First-principles data

PtS2 [R-3m], sheet, 3 layers by HSE06+D3 -> average nearest-neighbor distance ⟨dNN⟩ 2.369 Å, out-of-plane distance between the outermost atoms 13.24 Å, mean layer spacing 5.399 Å
vanadium sulfide (V2S3) [R-3c], (10-11) slab, 9.3 Å film by PBEsol -> density of states within about 0.2 eV of the Fermi energy 0.807 states/eV per atom
α-PbO2-type MgF2 by r2SCAN -> mean atomic volume 10.6 Å^3/atom; vs experiment: MgF2 (P42/mnm): volume = 10.73 Å³/atom (diffraction)
La3Pt2NiZnSn2 (010) [Amm2], 6.5 Å film by PBEsol -> surface energy γ 1.11 J/m2
CaMg2Rh [Cmcm] by rev-vdW-DF2 -> density of states within about 0.4 eV of the Fermi energy 0.479 states/eV per atom
CaTa4O11 [P6322], Hf substituting for Ta (site 2 of 2), 1 in 8 by LDA -> calculated largest Eg near the Fermi energy 2.980 eV, calculated ε(lowest unoccupied) − ε(highest occupied) 0.284 eV; vs experiment: undoped CaTa4O11 (P6322): band gap = 4.5 eV (optical transmission)
FrSbO3 [R-3], N substituting for O, 1 in 18 by RS-DDH -> calculated ε(lowest unoccupied) − ε(highest occupied) 4.491 eV, total magnetization of the cell 1 Bohr magnetons, largest on-site spin moment 0.785 Bohr magnetons
strontium mercury oxide (SrHgO2), film with its surfaces parallel to the (11-20) planes, about 12 Å thick, with Cd for the outermost Hg by PBEsol -> VBM depth below vacuum 4.49 eV